Computed values

Within HSE12s, VMoB3 (Amm2) (Amm2 order with 56% unlike pairs) (remark: doubtful: it includes the strain energy of another functional's geometry) is found to have a relative energy E_rel (reference: C2/m ordering) of -5.148 meV/atom.

HfN (P63/mmc) was studied in LDA, where its density of states N(E) averaged over approximately EF ± 0.2 eV equals 0.265 states/eV per atom.

Within BEEF-vdW, GeRb2Se4Zn (P4/nbm) is found to have a formation energy from the elements of -0.8 eV per atom.

C2N4O4S3 (C2/c) was studied in revPBE0, where its calculated direct gap Eg,dir equals 3.382 eV.

Within PBEsol, Ir4Nb5Pd (P4/mmm) (-1% [001] uniaxial strain) is found to have a volume per atom of 16 Å³ per atom.

Measurements on F3La (P-3c1) find an optical gap of 10.1 eV (295 K, synchrotron VUV absorption edge). F3La (P63/mmc) was studied in GW (G₀W₀@PBEsol), where its calculated energy gap equals 10.7 eV.

C8H8BrNO2 (P21) was studied in r2SCAN+D3(BJ) (remark: without LO-TO splitting), where its highest-frequency Γ mode without LO–TO splitting equals 3622 cm-1.

Within r2SCAN, Nb3Ru3Ga2 (R3m) is found to have a density of states N(E) averaged over approximately EF ± 0.2 eV of 0.685 states/eV per atom.

Within r2SCAN, HO2PbV (P4/mmm) is found to have a largest on-site spin moment of 1.701 μ_B.

Within r2SCAN, AgBaScSe3 (P21/m) (biaxially strained by +0.8% in the (001) plane) is found to have a hole conductivity effective mass (directional harmonic mean) of 0.547 m0, an energy relative to the unstrained structure of 0.706 meV/atom and a ⟨σ∥⟩ (tension positive) of 0.603 GPa.

Within r2SCAN, C5HfV4 (R-3m) is found to have a volume per atom of 10 Å³ per atom.

As measured, Ge2Hf (Cmcm) has a volume of 18.03 Å³/atom (diffraction). Within SevenNet-0 (machine-learned potential), ZrSi2-type Ge2Hf is found to have a volume per atom of 18 Å³ per atom.

Within PBEsol, ordered Hf0.8Zr0.2Mn (P4/mmm) (remark: doubtful: the cell isn't fully relaxed) is found to have a net magnetic moment μ of 0.1 μB per atom.

AuLiSe (Cmcm) was studied in BEEF-vdW (remark: doubtful: it relaxed to a cell whose proportions differ from the given one's by over 8%), where its aggregate shear-wave velocity VS equals 0.986 km s⁻¹ and its elastic Debye temperature θD equals 112.1 K.

Within PBEsol, Ga2Hg3O6 (R-3c) is found to have a formation energy from the elements of -0.8 eV per atom.

Within r2SCAN, BiGaSeO6 (P312) (on the lattice of BiGaTeO6) is found to have a hole conductivity effective mass (directional harmonic mean) of 0.611 m0, a polycrystalline shear modulus in the Voigt-Reuss-Hill approximation of 60.97 GPa, a modulus of elasticity (Hill average) of 155.7 GPa, an elastic constant C11 of 232.5 GPa, an elastic constant C12 of 97.85 GPa and an elastic constant C13 of 61.44 GPa.

B4V (Immm) (using the NbB4 cell parameters) was studied in r2SCAN, where its mean nearest-neighbor separation equals 1.972 Å and its mean bond length between the V site and its 12 nearest neighbours equals 2.320 Å.

IrMoNi3Rh3 (P-4m2) was studied in PBEsol, where its density ρ equals 12.65 g/cm³, its mean nearest-neighbor separation equals 2.604 Å, its length of lattice vector a equals 3.682 Å, its c-axis lattice parameter equals 7.482 Å and its mean bond length between the Rh site and its 12 nearest neighbours equals 2.620 Å.

Within r2SCAN+rVV10, SiCl4 (I-43m) (at 0.5 GPa) is found to have a hole conductivity effective mass (directional harmonic mean) of 1.755 m0 and a median optical transition energy of 10.88 eV.

Au2V (Cmcm) (under biaxial strain of +3.6% in the (010) plane, other dimensions fixed) was studied in vdW-DF2, where its net magnetic moment μ equals 0.0 μB per atom.

BeMgP4Pb2 (I-4) was studied in MS0, where its hole conductivity effective mass (directional harmonic mean) equals 0.201 m0.

AgMgSc2 (Cmcm) was studied in r2SCAN, where its volume per atom equals 21 Å³ per atom.

NiPdSn4 (P4/mmm) was studied in SOGGA, where its volume per atom equals 21 Å³ per atom.

Within HISS, CoRh6Ag (P4/mmm) (remark: not the ground state) is found to have a density of states N(E) averaged over approximately EF ± 0.4 eV of 0.667 states/eV per atom, an electron spin polarization in an energy window around EF of -2.55 % and a largest on-site spin moment of 2.569 μ_B.